Calculated properties

Within GGA-PBEsol, CoPdNiSi6 (P3m1) is found to have a DOS near EF (about ±0.2 eV) of 0.211 states/eV per atom.
Sr2Ge3Se8 (C2/m) was studied in HSEsol, where its computed Eg equals 0.43 eV.
Within GGA-PBEsol, orthorhombic In3AgNiRh (Amm2) (under biaxial strain of +2% in the (001) plane, other dimensions fixed) (remark: doubtful) is found to have an elastic strain energy of 11.08 meV atom⁻¹.
BaCuPS4 (I-4) was studied in SevenNet-l3i5 (machine-learned potential), where its elastic stiffness constant C44 equals 5.86 GPa, its isotropic Poisson ratio (VRH) equals 0.405, its isotropic aggregate VP equals 3.573 km/s, its speed of sound (shear waves, polycrystal) equals 1.425 km/s and its elastic Debye temperature θD equals 160.6 K.
hexagonal Sn3YN4 (P6_3/mmc) was studied in PET-OMAD-S (machine-learned potential), where its ΔHf equals -0.18 eV per atom.
Within HSE, rhombohedral silver gallium selenide (R-3m) is found to have a computed minimum vertical band gap of 1.186 eV. In the lab, AgGaSe2 (I-42d) shows a band gap of 1.8 eV (powder, optical band gap).
Within GFN1-xTB (tight binding), tetragonal CuAg7 (P4/mmm) ((110)-plane biaxial strain: -1%) is found to have an elastic strain energy of 1.069 meV atom⁻¹ and a mean in-plane stress (negative in compression) of -0.954 GPa.
γ′-Co3Ti was studied in GGA-PBEsol, where its average volume per atom equals 11.1 Å^3/atom. In experiments on it, the volume is 11.80 Å³/atom (diffraction).
Within HISS, monoclinic C6H6S6 (P2_1/c) (under 4.5 GPa) (remark: doubtful) is found to have a hole effective mass mh* harmonically averaged over directions of 1.954 m0.
monoclinic Pb5Si4C3 (Pm) (under 0.5 GPa) was studied in GGA-PBEsol, where its average volume per atom equals 22.4 Å^3/atom.
Within HSEsol, trigonal Hg3Be3SeTe5 (P3m1) is found to have an electron effective mass of 0.08 m0.
Within MACE-MPA-0 (machine-learned potential), rhombohedral Rh3Ti2Y2 (R-3m) is found to have a ΔHf of -0.67 eV per atom.
Within r2SCAN+D3(BJ)-ATM, C28H16N2 (C2/c) (+3.6% shear strain between [010] and [001]) (remark: doubtful) is found to have an electron effective mass of 4.46 m0.
Within GGA-PBEsol, orthorhombic Co3Cr5 (Cmmm) is found to have a DOS near EF (about ±0.2 eV) of 1.044 states/eV per atom, a spin polarization near EF of 28.10 %, an arithmetic mean of the Voigt and Reuss shear moduli of 115.5 GPa, a Young's modulus (Voigt–Reuss–Hill average) of 302.4 GPa, a maximum atom-resolved spin moment of 0.671 μB and an isotropic Poisson ratio (VRH) of 0.309.
rhombohedral Al3GaP3As (R3m) was studied in TASK, where its electron effective mass equals 0.35 m0.
Within SevenNet-0 (machine-learned potential), trigonal Ag2MgBaP2O8 (P-3) is found to have an elastic stiffness constant C44 of 31.82 GPa, an isotropic Poisson ratio (VRH) of 0.319, an isotropic aggregate VP of 4.989 km/s, a speed of sound (shear waves, polycrystal) of 2.572 km/s and an elastic Debye temperature θD of 363.4 K.